Simulation summary

Within DFT (PBEsol), V5Fe (Cmmm, no. 65) is found to have a bulk modulus of 219 GPa. Within DFT (PBEsol), rock-salt CaSe (Fm-3m) is found to have a bulk modulus of 52 GPa. As measured, it has a bulk modulus of 51 GPa (equation of state). Within PET-OMat-S (machine-learned potential), ordered In0.8Al0.2As (I-4, no. 82) is found to have a bulk modulus of 51 GPa. Within PET-OMAD-S (machine-learned potential), Ca2CuSi (Fm-3m) is found to have a bulk modulus of 49 GPa. Within PET-OMat-S (machine-learned potential), Ta2W2Ir (I4/mmm) is found to have a bulk modulus of 259 GPa. Cs2Rb2OAt2 (I4/mmm, no. 139) was studied in DFT (PBEsol), where its bulk modulus equals 11 GPa. Within DFT (PBEsol), YAg5 (F-43m, no. 216) is found to have a bulk modulus of 103 GPa. CuSnSeS2 (C2/m, no. 12) was studied in rVV10, where its bulk modulus equals 32 GPa. Ba5Sb4O15 (P-3m1) was studied in PET-MAD-S 1.6+D3(BJ) (machine-learned potential), where its bulk modulus equals 118 GPa. KBe4As3 (P4/mmm, no. 123) was studied in PET-MAD-S 1.6 (machine-learned potential), where its bulk modulus equals 48 GPa. Cs2PdH3Cl (Amm2, no. 38) was studied in PET-MAD-S 1.6+D3(BJ) (machine-learned potential) (remark: doubtful: it relaxed to a cell whose proportions differ from the given one's by over 8%), where its bulk modulus equals 14 GPa. Within DFT (PBEsol), ordered Ca0.25Sr0.75S (P4/mmm, no. 123) is found to have a bulk modulus of 55 GPa. KSrIrH6 (F-43m, no. 216) was studied in DFT-LDA, where its bulk modulus equals 41 GPa. CaCrMnP2 (I-4m2, no. 119) was studied in r2SCAN meta-GGA (remark: doubtful: it relaxed to a cell whose proportions differ from the given one's by over 8%), where its bulk modulus equals 67 GPa. Within PET-MAD-S 1.6 (machine-learned potential), Au4Se4Br3F (P1, no. 1) is found to have a bulk modulus of 14 GPa. Hf3Ti3Mo2WCu3 (Imm2, no. 44) was studied in PET-MAD-S 1.6 (machine-learned potential), where its bulk modulus equals 145 GPa. Cd2Al2Se5 (P-3m1, no. 164) was studied in SevenNet-l3i5+D3(BJ) (machine-learned potential), where its bulk modulus equals 40 GPa. Within rVV10, Ta2NbSe6H3 (Cm, no. 8) is found to have a bulk modulus of 53 GPa. Within HISS, TiOs2Sn (Fm-3m, no. 225) is found to have a bulk modulus of 284 GPa. Within PET-OMAD-S+D3(BJ) (machine-learned potential), Ba4MgS5 (R-3m, no. 166) is found to have a bulk modulus of 54 GPa. CaAlGaSe4 (Ama2) was studied in MACE-MPA-0 (machine-learned potential), where its bulk modulus equals 35 GPa. HfNbSi (Ima2) was studied in DFT (PBEsol), where its bulk modulus equals 174 GPa. K2AlGaS4 (C2, no. 5) was studied in DFT (PBEsol), where its bulk modulus equals 18 GPa. ordered Hf0.5Zr1.5Sb (P1, no. 1) was studied in DFT (PBEsol), where its bulk modulus equals 119 GPa. Within DFT-LDA, Bi2S2Se (Immm, no. 71) is found to have a bulk modulus of 41 GPa. SrCa2As2 (P-3m1) was studied in SevenNet-l3i5 (machine-learned potential), where its bulk modulus equals 37 GPa. MgYPdAg (F-43m, no. 216) was studied in DFT-LDA, where its bulk modulus equals 96 GPa. Within DFT (PBEsol), ScNiSn (F-43m, no. 216) is found to have a bulk modulus of 106 GPa. Pd5AgSe (P4/mmm, no. 123) was studied in HSE06 hybrid DFT, where its bulk modulus equals 141 GPa. Within DFT (PBEsol), RbAgZrF6 (P312, no. 149) is found to have a bulk modulus of 21 GPa. Ti8Si5C (I-4) was studied in PET-OMat-S (machine-learned potential), where its bulk modulus equals 133 GPa. ordered Sn0.4Ge0.6 (R3m, no. 160) was studied in PET-OMat-S (machine-learned potential), where its bulk modulus equals 47 GPa.